Simulation summary

[HSE06] MgZn3Se2STe [Cm] (remark: without LO-TO splitting): highest Γ-point phonon frequency = 326 1/cm
[N12-SX] MgZn3O4 [P-4m2]: calculated VBM–CBM gap = 3.08 eV; vs observed: Mg0.25Zn0.75O (alloy, wurtzite, P63mc): band gap 3.8 eV (film, 300 K, optical absorption)
[r²SCAN] Sr2AgIn3 [Cm]: resistivity ρ at 300 K = 42.8 uOhm cm
[r²SCAN] BaGa2Te4 [Cccm]: enthalpy of formation = -0.95 eV/atom
[PBEsol] Hf2RhAl3 [R-3m]: volume = 16.4 Å^3/atom
[PBEsol] Sn5Ge2Si3 [Imm2]: enthalpy of formation = 0.12 eV/atom
[PBEsol] CsCaBr3 [P4/mbm]: volume = 35.6 Å^3/atom
[PBEsol] HfMoSn2S8 [C2/m]: volume = 22.3 Å^3/atom
[MACE-MPA-0 (machine-learned potential)] Sc4Co [I4/m], +1% biaxial strain in the (100) plane, other dimensions held: elastic strain energy = 1.647 meV atom⁻¹, average in-plane normal stress (+ tensile, − compressive) = 1.236 GPa
[HSE06] Hg2Mg2STe2Se [Amm2]: volume = 30.0 Å^3/atom
[r²SCAN] Ga4Cd [C2/m] (remark: doubtful: it relaxed to a cell whose proportions differ from the given one's by over 8%): density of states N(E) averaged over approximately E_F ± 0.2 eV = 0.290 states/eV per atom, free-carrier plasma energy averaged over all directions = 6.322 eV, ρ × λ (directional average) = 13.55 10⁻¹⁶ Ω m²
[HISS] Ni2AgAl [Fmmm]: calculated VBM–CBM gap = 0.00 eV
[PBEsol] Ca4Ag3AuP4 [Imm2]: volume = 20.2 Å^3/atom
[PBEsol] Cs2PbF6 [P-3m1], at 1.5 GPa: calculated VBM–CBM gap = 3.77 eV
[SCAN+rVV10] BaSrAu4O4 [I-4m2]: enthalpy of formation = -1.32 eV/atom
[BEEF-vdW] Rb4ClBr3 [Pm-3m], -1.2% uniaxial strain along [110]: volume = 42.9 Å^3/atom
[r²SCAN] K2AgOBr [P4/mmm]: CBM effective mass = 0.35 m0
[PBEsol] PdNiB2 [Pmn21]: density of states N(E) averaged over approximately E_F ± 0.2 eV = 0.384 states/eV per atom, shear modulus (VRH average) = 81.62 GPa, E_Hill = 221.3 GPa, polycrystalline Poisson's ratio ν (Hill average) = 0.356, longitudinal sound velocity v_l (polycrystalline) = 6.521 km s⁻¹, aggregate shear-wave velocity V_S = 3.087 km s⁻¹
[SCAN+rVV10] SnPtS2Se2 [P-6m2]: enthalpy of formation = -0.11 eV/atom
[SevenNet-0 (machine-learned potential)] CoSi [Pnma], +1% uniaxial strain along [010], other dimensions held: wavenumber of the lowest-lying optical phonon at the Brillouin zone centre (negative if imaginary) = 122.0 1/cm
[SOGGA11] InAl2As2Sb [Pm] (remark: doubtful: the gap is so narrow that the bands may be crossed or inverted): calculated E_g^dir = 0.064 eV
[PET-OMat-S (machine-learned potential)] MoPt2 [Immm], -1.6% biaxial strain in the (100) plane: elastic strain energy = 12.27 meV atom⁻¹, average in-plane normal stress (+ tensile, − compressive) = -8.204 GPa
[r²SCAN] NaBaTi2O6 [P4/mmm]: ρ = 4.803 g/cm^3, mean nearest-neighbour distance = 2.128 Å, unit cell dimension a = 5.555 Å, lattice constant c = 3.945 Å, mean distance d_avg of the 6 nearest atoms from the Ti site = 1.967 Å
[PBEsol] Pt3Cd2Cu [P-3m1]: wavenumber of the lowest-lying optical phonon at the Brillouin zone centre (negative if imaginary) = 37.46 1/cm
[GW (G0W0@HSE06)] Al3GaO4 [P1], +2.4% uniaxial strain along [001]: calculated VBM–CBM gap = 4.39 eV
[HSE06] HfTiSi [P4/nmm], +2.4% uniaxial strain along [110]: density of states N(E) averaged over approximately E_F ± 0.2 eV = 0.565 states/eV per atom, elastic strain energy = 5.986 meV atom⁻¹, stress along the uniaxial loading direction (positive for tension) = 4.803 GPa
[MACE-MPA-0 (machine-learned potential)] Mn2CdHgS3Se [Pm] (remark: not the ground state; without LO-TO splitting): highest Γ-point phonon frequency = 279 1/cm
[WC] BiAuF6 [Fm-3m] (remark: doubtful: a missing or small moment may come from starting with too little spin, or none): calculated VBM–CBM gap = 0.00 eV
[PET-OMAD-S (machine-learned potential)] Ir3Pd3Ge2Si [P-6]: C44 = 78.31 GPa, polycrystalline Poisson's ratio ν (Hill average) = 0.382, longitudinal sound velocity v_l (polycrystalline) = 4.543 km s⁻¹, aggregate shear-wave velocity V_S = 1.985 km s⁻¹, Debye temperature Θ_D from the average sound velocity = 273.4 K
[rSCAN] Heusler NbCo2Al [Fm-3m]: net magnetization = 0.50 Bohr magnetons per atom; vs observed: saturation moment per atom 0.338 μB (L2_1)
[PBEsol] Zn5S4Te [P3m1], -1% uniaxial strain along [1-100] (remark: without LO-TO splitting): highest Γ-point phonon frequency = 337 1/cm
[r²SCAN] Ta3Ru [P4/mmm] (remark: without LO-TO splitting): highest Γ-point phonon frequency = 201 1/cm